In2SeS (space group #156), freestanding sheet, 2 ML by PBE+D3(BJ) → E_vac − E_CBM 4.5 eV
GeTiO3, Li substituting for Ge in a sheet, 1 in 6 by DFT (PBE) (remark: doubtful) → ionization potential (IP) 5.5 eV
Zr3Ge3N8 (space group #5), point defect Vac_Ge× (site 2 of 2), calculated in a cell of 28 atoms by HSE06@PBE (remark: doubtful) → computed widest band gap in the vicinity of the Fermi level 1.404 eV
Sr2PdO3 (space group Immm), (010) surface, 6.0 Å film by hybrid DFT (HSE06) → ionization potential (IP) 4.0 eV
Bi2Sb2Se3Te3(010) surface (space group #8), 8.4 Å thick film by PET-MAD-S 1.6 (machine-learned potential) → surface energy 0.2 J/m2
GeSn2SiO8 (space group P3) by LAK → hole eff. mass (directional harmonic avg.) 3.443 m_e
Si3CGe2 (space group I-4m2), neutral C vacancy, 30-atom cell by GFN1-xTB (tight binding) → density of states within about 0.4 eV of the Fermi energy 0.330 states/eV per atom
wurtzite AlN (space group P63mc), (10-10) surface, 13.6 Å film by DFT (r2SCAN) → E_vac − E_CBM 2.6 eV [observed: AlN (wurtzite, P63mc): electron affinity 1.9 eV (298 K)]
cubic Laves phase LaAl2 by DFT (PBE) → density of states within about 0.4 eV of the Fermi energy 0.585 states/eV per atom
InGa2P3(010) surface (space group #44), 5.9 Å thick film by DFT (PBE) → ionization potential (IP) 5.4 eV
L12 TiCo3 (space group Pm-3m), (111) surface, 10.2 Å film by DFT (PBE) → magnetic moment per atom 0.7 μB per atom
Zintl phase NaTl(001) surface, 13.4 Å thick film by DFT (PBEsol) → WF 3.0 eV
inverse Heusler Fe2NiSi(110) surface, 3.9 Å thick film by DFT (PBE) → density of states within about 0.2 eV of the Fermi energy 0.792 states/eV per atom, spin polarization ratio near the Fermi energy -29.46 %, maximum atom-resolved spin moment 2.919 Bohr magnetons
Al4P2AsSb(11-20) surface (space group #160), 8.0 Å thick film by DFT (PBEsol) → surface energy 0.7 J/m2
orthorhombic PtSi(100) surface, 8.4 Å thick film by PET-OMAD-S (machine-learned potential) → surface energy 1.7 J/m2
KHg2 (space group Imma) by DFT-LDA → computed bandgap energy 0.0 eV [observed: band gap 0 eV (a metal, no gap)]
TiCo (space group #221) by PET-OMat-S (machine-learned potential) → average volume per atom 13 A^3/atom
GaAl3O6 (space group #146), point defect Pb_Ga, 1-in-4 replacement by DFT (PBEsol) → net spin magnetisation per cell 0.977 Bohr magnetons, maximum atom-resolved spin moment 0.265 Bohr magnetons
PbTiO3 (space group #38) by DFT (PBE) → average volume per atom 13 A^3/atom [observed: PbTiO3 (P4mm): volume 12.67 Å³/atom (158 K, diffraction)]
HgZnS2(11-20) surface (space group #156), 7.9 Å thick film by PBEsol+D3(BJ) (remark: doubtful: it includes the strain energy of another functional's geometry) → surface energy 0.5 J/m2
zircon-type CaCrO4 by PET-OMat-S (machine-learned potential) → average volume per atom 14 A^3/atom [observed: volume 13.89 Å³/atom (diffraction)]
WMoP2Cl2 (space group #156), with +2.25% equibiaxial strain applied parallel to (0001) by PBE+rVV10L → computed widest band gap in the vicinity of the Fermi level 0.412 eV, computed electronic gap between occupied and empty levels 0.412 eV
AgCuNiSn(110) surface (space group #216), 6.7 Å thick film by DFT (PBE) → surface energy 0.9 J/m2
SnGeS3Se (space group #12) by DFT (r2SCAN) → modulus of rigidity (Hill average) 31.13 GPa, Young's modulus E in the Hill approximation 77.12 GPa, Sn2S3Se–Ge2S3Se mixing energy (R-3m endmembers as reference) 11.77 meV atom⁻¹, Poisson's ratio (Hill) 0.239, polycrystalline longitudinal elastic wave velocity vl 4.491 km/s, vt (polycrystal) 2.631 km/s
4H-SiC(10-10) surface, 10.7 Å film with H-terminated surfaces by MS2 (remark: doubtful: it includes the strain energy of another functional's geometry) → surface energy γ relative to the bulk crystal and gas-phase H2 -0.136 J/m2
Cs2SnBrCl5 (space group I4mm) by DFT (PBEsol) → average volume per atom 32 A^3/atom
LiMnF3 (space group #148), point defect Pb_Li, 1-in-8 replacement by DFT (r2SCAN) → lattice parameter a 5.390 Å, lattice parameter c 13.86 Å, mean dopant-site bond length (CN = 6) 2.554 Å, per-atom volume change ΔV/V0 6.264 %
SrAgSeF(100) surface (space group #129), 10.5 Å thick film by HSE06@PBE → E_vac − E_CBM 2.9 eV
CdPbSeTe(11-20) surface (space group #156), 11.6 Å thick film by DFT (PBE) → computed bandgap energy 1.2 eV
Hg2ZnS2Se (space group P3m1), (11-20) surface, 10.4 Å film by HSE06+D4 → computed Eg (direct) 1.526 eV
B1 ScN(001) surface, 6.8 Å thick film by DFT (PBEsol) (remark: doubtful: it includes the strain energy of another functional's geometry) → surface energy 1.4 J/m2
HfTaNbC3 (space group #164), point defect Sc_Hf, 1-in-6 replacement by WC (remark: doubtful: it includes the strain energy of another functional's geometry) → ΔE_sub 0.6 eV